Ti2V4O9 (P-3c1); PBE+U; average volume per atom 10.8 Å³/atom
Ga2AlP2As (Imm2); GFN1-xTB (tight binding); bulk elastic modulus 65 GPa
Fe2RhCoAl4 (P4/mmm); RPBE (remark: doubtful: it includes the strain energy of another functional's geometry); enthalpy of formation -0.54 eV per atom
Ti2ZrTaSi4 (Pm); PET-OMat-S (machine-learned potential); average volume per atom 15.7 Å³/atom
6H-ZnS, initialized in the P63mc phase; PET-MAD-S 1.6 (machine-learned potential); relative energy vs. the R3m polymorph 0.43 meV/atom
Sr2AlBiO6 (Fm-3m); PBEsol; average volume per atom 12.5 Å³/atom
TaNb3P4 (C2), -3% (001) biaxial strain; PBEsol; average volume per atom 14.8 Å³/atom
Y2SSe2 (P-6m2); SCAN; directional harmonic mean hole mass ⟨1/mh*⟩⁻¹ 0.321 m₀
NbMo2CrN4 (P2/m), +3% (100) biaxial strain; PBE; average volume per atom 10.3 Å³/atom
MoSeTe (Pmmn); rev-vdW-DF2; directional harmonic mean hole mass ⟨1/mh*⟩⁻¹ 1.478 m₀; highest Γ-point phonon frequency of the simulation cell 312.9 cm⁻¹; E − E(Pm ordering) -8.685 meV/atom
Li2Sr6SbAsO12 (R-3), +0.8% (11-20) biaxial strain; HSE06@PBE; computed band gap 4.82 eV
cubic perovskite PbSnO3 (Pm-3m); r2SCAN; average volume per atom 13.6 Å³/atom; vs experiment: PbSnO3 (Fd-3m): volume 15.39 Å³/atom (diffraction)